DFT results

DFT-PBE predicts that the (11-20) face of Si<sub>3</sub>GeSn<sub>2</sub> in No. 156 (H-terminated 8.4 Å slab) has an excess energy per unit surface area vs. the bulk and free H<sub>2</sub> molecules of 0.150 J/m2.
WC predicts that a neutral H interstitial in GeC2Si5 in Amm2 (32-atom cell, from the pure elements) (remark: doubtful: it includes the strain energy of another functional's geometry) has a defect formation energy of 0.93 eV.
DFT (LDA) predicts that the (001) surface of C49 TiSi2 in Cmcm (7.1 Å film) has a density of states N(E) averaged over approximately E<sub>F</sub> ± 0.2 eV of 0.451 states/eV per atom.
SevenNet-l3i5 (machine-learned potential) gives beta-Ga2O3 in C2/m a volume per atom of 11.0 Å³/atom. When Ga2O3 (C2/m) is measured, the volume is 10.44 Å³/atom (273 K, diffraction).
PET-MAD-S 1.6 (machine-learned potential) predicts that In5P3AsSb in R3m has a volume per atom of 27.9 Å³/atom.
DFT-PBE gives Cu3Au-type TaIr<sub>3</sub> a formation energy of -0.68 eV/atom.
SCAN gives neutral Se on the Li site in chalcopyrite LiInSe<sub>2</sub> (32-atom host supercell) (remark: doubtful) a calculated widest DOS gap near the Fermi level E<sub>F</sub> of 0.217 eV. As measured, undoped LiInSe2 (Pna21) has a band gap of 2.83 eV (300 K, UV-vis-NIR transmission).
RPBE predicts that ScTaRu<sub>2</sub>Si<sub>2</sub> in No. 31 has a density of states N(E) averaged over approximately E<sub>F</sub> ± 0.4 eV of 0.515 states/eV per atom.
DFT-PBE gives S-site P in MgBe<sub>4</sub>SSe<sub>4</sub> in No. 44 (1 out of 5) a net magnetic moment of the simulation cell (spin only) of 1.002 Bohr magnetons and a maximum site-projected spin moment of 0.265 Bohr magnetons.
revPBE gives the (100) face of HfTiN in No. 65 (3.5 Å slab) a work function Φ of 3.10 eV.
hybrid DFT (HSE06) predicts that the (11-20) face of ZrSiC<sub>2</sub> in No. 186 (8.3 Å slab) has a calculated band gap of 1.70 eV.
HSEsol predicts that a sheet of WMoSe3Te in Pmn21 (1 layer) has a calculated direct gap E<sub>g</sub>,dir of 1.841 eV.
DFT (r2SCAN) gives a neutral vacant Sb site (next to 3 Al and 1 Ga) in Ga<sub>2</sub>AlAsSb<sub>2</sub> in No. 156 (24-atom supercell, referenced to the pure elements) a defect formation energy of 3.46 eV.
HSE06@PBE gives the (110) face of rock-salt LiI (4.3 Å slab) a calculated direct gap E<sub>g</sub>,dir of 4.791 eV. As measured, bulk LiI (Fm-3m) has an optical gap of 5.94 eV (lowest exciton peak).
DFT-PBE gives W-site Al in TaWS<sub>3</sub>Te in No. 156 (1 out of 4) (remark: doubtful: it includes the strain energy of another functional's geometry) a substitutional energy of 1.42 eV.
PBE+D3(BJ) predicts that neutral Zr on the Pt site in ZrPtSe<sub>3</sub>Te in No. 156 (24-atom host supercell) has a density of states N(E) averaged over approximately E<sub>F</sub> ± 0.4 eV of 0.291 states/eV per atom.